{"formula": "PuCuHg", "sg": "P63/mmc, no. 194", "xc": "DFT-r2SCAN", "net magnetization [μ_B/atom]": 0.00}
{"formula": "VSi3C4", "sg": "P-43m, no. 215", "xc": "DFT-r2SCAN", "net magnetization [μ_B/atom]": 0.12}
{"formula": "Sr2CaHf3(BO3)6", "sg": "R3, no. 146", "xc": "PBE0", "V/N [Å³/atom]": 11.9}
{"formula": "Mg3InN3", "sg": "P63/mmc, no. 194", "xc": "DFT-r2SCAN", "formation energy per atom [eV atom⁻¹]": -0.45}
{"formula": "ScWGe2", "sg": "Pnnm, no. 58", "xc": "DFT-r2SCAN", "V/N [Å³/atom]": 17.3}
{"formula": "RhNb3O10", "sg": "Pm", "xc": "DFT-r2SCAN", "net magnetization [μ_B/atom]": 0.00}
{"formula": "HfFe3Ag2As4", "sg": "Pm, no. 6", "xc": "r2SCAN+rVV10", "mass density [g/cm³]": 8.61, "energy above the convex hull of competing phases [meV/atom]": 145, "cohesive energy Ec [eV atom⁻¹]": 4.18, "density of states at the Fermi level [per eV per atom]": 0.42}
{"formula": "SnP2S6", "sg": "R3, no. 146", "experiment": "band gap 2.3 eV (layered rhombohedral R3, single crystal, UV-Vis-NIR transmission)", "xc": "evGW0", "calculated E_gap [eV]": 2.64}
{"formula": "Mg5VO6", "sg": "C2/m, no. 12", "xc": "DFT-r2SCAN", "calculated E_gap [eV]": 2.05}
{"formula": "Ge2SiS6", "sg": "I-42d, no. 122", "xc": "r2SCAN+rVV10", "mass density [g/cm³]": 2.96, "energy above the convex hull of competing phases [meV/atom]": 0, "cohesive energy Ec [eV atom⁻¹]": 4.01}
{"formula": "NbSbO4", "sg": "Pna21", "xc": "DFT-HSE06", "net magnetization [μ_B/atom]": 0.00}
{"formula": "Sr2Ni15Cu2", "sg": "R-3m, no. 166", "xc": "DFT-r2SCAN", "calculated E_gap [eV]": 0.00}
{"formula": "LiHgPb2", "sg": "P4/mmm, no. 123", "xc": "DFT-r2SCAN", "V/N [Å³/atom]": 24.8}
{"formula": "Ta12Mn12C5", "sg": "Imm2, no. 44", "xc": "DFT-r2SCAN", "remark": "the magnetic order is undecided", "maximum magnetic moment on an individual atom [Bohr magnetons]": 3.38, "magnetisation μ0M [T]": 0.32, "absolute value of the spin polarization at EF [%]": 27, "energy change from FM to the most stable non-FM ordering [meV per magnetic atom]": -75}
{"formula": "ThZr3Ni2", "sg": "Fmm2, no. 42", "xc": "DFT-r2SCAN", "incompressibility [GPa]": 111}
{"formula": "Sc4Ni18Si13", "sg": "C2/m, no. 12", "case": "nonmagnetic calculation", "xc": "DFT-r2SCAN", "V/N [Å³/atom]": 12.4}
{"formula": "NiTiSiO5", "sg": "C2/m, no. 12", "xc": "r2SCAN+U", "mass density [g/cm³]": 4.07, "energy above the convex hull of competing phases [meV/atom]": 189}
{"formula": "Nd2MnTiO6", "sg": "P21/c, no. 14", "xc": "DFT-HSE06", "remark": "4f levels left out", "calculated E_gap [eV]": 3.02}
{"formula": "Al6Ge", "sg": "Cmcm, no. 63", "xc": "DFT-r2SCAN", "V/N [Å³/atom]": 17.6}
{"formula": "FePdSbO5", "sg": "P2/m, no. 10", "xc": "r2SCAN+U+rVV10", "formation energy per atom [eV atom⁻¹]": -1.42}
{"formula": "Hf5B2", "sg": "P-6m2, no. 187", "xc": "DFT-r2SCAN", "formation energy per atom [eV atom⁻¹]": -0.44}
{"formula": "Li2BiIO5", "sg": "P1", "xc": "DFT-r2SCAN", "calculated smallest direct band-gap energy Eg,dir [eV]": 2.05}
{"formula": "NaAgF2", "sg": "R-3m, no. 166", "xc": "DFT-r2SCAN", "formation energy per atom [eV atom⁻¹]": -2.03}
{"formula": "Rb3K11(Se3)(PO4)4", "sg": "P1", "xc": "DFT-r2SCAN", "mass density [g/cm³]": 3.11, "energy above the convex hull of competing phases [meV/atom]": 24, "cohesive energy Ec [eV atom⁻¹]": 4.28}
{"formula": "Ge3MoN4", "sg": "P-1, no. 2", "xc": "r2SCAN+rVV10", "net magnetization [μ_B/atom]": 0.00}
{"formula": "Fe2VO5", "sg": "C2/c, no. 15", "case": "transition: Néel", "xc": "HSE06 fit to orders, Monte Carlo", "T_N (HSE06, fit to magnetic configurations) [K]": 280}
{"formula": "AlPO4", "sg": "I41/amd", "case": "(101) surface", "xc": "DFT-r2SCAN", "ionization potential (IP) [eV]": 7.36}
{"formula": "Sr5As3", "sg": "C2/m", "xc": "DFT-r2SCAN", "remark": "the magnetic order is undecided", "net magnetization [μ_B/atom]": 0.12}
{"formula": "Sr4AlTaO8", "sg": "Cmmm, no. 65", "xc": "DFT-r2SCAN", "net magnetization [μ_B/atom]": 0.00}
{"formula": "Li5SbSe", "sg": "I41md, no. 109", "case": "(112) surface plane", "xc": "DFT-r2SCAN", "surface energy per unit area [J/m²]": 0.40}
{"formula": "Cu2Mo2O5", "sg": "Pmma", "xc": "r2SCAN+rVV10", "net magnetization [μ_B/atom]": 0.00}
{"formula": "Cu3InO3", "sg": "R-3c", "xc": "DFT-r2SCAN", "formation energy per atom [eV atom⁻¹]": -0.80}